Within r2SCAN+rVV10, zircon-type HfSiO$_4$(100) grown on zinc-blende AlSb(110) is found to have a work of separation of 1.23 J/m2, a minimum atom–atom distance between film and substrate of 1.83 angstrom and an interface dipole Δ of -0.769 eV.
Fddd SrN6(001) on Cmcm SnSe(010) was studied in r2SCAN+rVV10, where its work of separation equals 0.188 J/m2, its minimum atom–atom distance between film and substrate equals 3.30 angstrom and its interface dipole Δ equals -0.169 eV.
a tetragonal Ba$_2$PbO$_4$(001)/cubic RbAu(110) heterostructure was studied in r2SCAN+rVV10 with HSE06 band edges, where its valence-band edge of Ba$_2$PbO$_4$ above that of RbAu equals -2.20 eV and its conduction-band edge of Ba$_2$PbO$_4$ above that of RbAu equals 0.0295 eV.
Within r²SCAN, hexagonal Ti$_5$Si$_3$ is found to have a rigidity modulus of 103 GPa and an elastic modulus of 250 GPa. As measured, it has a shear modulus of 96 GPa (single crystal, Hill average of elastic constants measured by resonance) and a Young's modulus of 225 GPa (Mn5Si3 type).